Calculated properties

PBEsol predicts that cubic PbCsBr₃ (space group Pm-3m, cubic) has a hole conductivity effective mass (directional harmonic mean) of 0.137 m₀. Experimentally, PbCsBr3 (Pnma) has a hole mass of 0.26 m_e (angle-resolved photoelectron spectroscopy).
r2SCAN gives Hg₃Sc₂Sb₄ (space group P-43m, cubic) (+3.6% strain applied along the [110] axis) a hole conductivity effective mass (directional harmonic mean) of 0.132 m₀, a strain energy per atom of 4.829 meV per atom and a longitudinal stress in uniaxial tension (+) or compression (−) of 1.388 GPa.
LDA gives LaSH (space group P-6m2) a hole conductivity effective mass (directional harmonic mean) of 0.397 m₀, a VRH shear modulus G of 56.88 GPa, an aggregate Young's modulus Y (VRH) of 141.5 GPa, an elastic tensor component C11 of 179.2 GPa and an elastic tensor component C12 of 66.07 GPa.
PBEsol predicts that Nb₃Bi₄LiO₁₄ (space group C2/c, monoclinic) has a hole conductivity effective mass (directional harmonic mean) of 1.198 m₀.
r2SCAN predicts that Al₂SSe₂ (space group I4₁md, tetragonal) (1 GPa) has a hole conductivity effective mass (directional harmonic mean) of 0.526 m₀.
SCC-DFTB+LJ (tight binding) gives C₃₄H₂₂S₄ (space group C2/m, monoclinic) (0.5 GPa) (remark: doubtful) a hole conductivity effective mass (directional harmonic mean) of 3.550 m₀.
r²SCAN-L gives α-Al₄SiC₄ (3 GPa) a hole conductivity effective mass (directional harmonic mean) of 1.119 m₀.
PBEsol predicts that Ag2HfSe3 (space group Cmc21) has a hole conductivity effective mass (directional harmonic mean) of 0.497 m₀.
LDA predicts that TiAg₂BaTeS₂Se (space group P1, triclinic) has a hole conductivity effective mass (directional harmonic mean) of 0.654 m₀.
BLYP gives hexagonal La2O3 (space group P-3m1) (-1% uniaxial strain along [11-20]) (remark: doubtful) a hole conductivity effective mass (directional harmonic mean) of 1.502 m₀.
r2SCAN predicts that Al₂Sr₃O₆ (space group I4/mmm, tetragonal) ((100) in-plane biaxial strain of +1.2%) has a hole conductivity effective mass (directional harmonic mean) of 1.092 m₀, a strain energy per atom of 1.943 meV per atom and an average in-plane stress (tensile positive) of 2.113 GPa.
r²SCAN+rVV10 predicts that W2TiS5Te (space group Cm) has a hole conductivity effective mass (directional harmonic mean) of 1.417 m₀.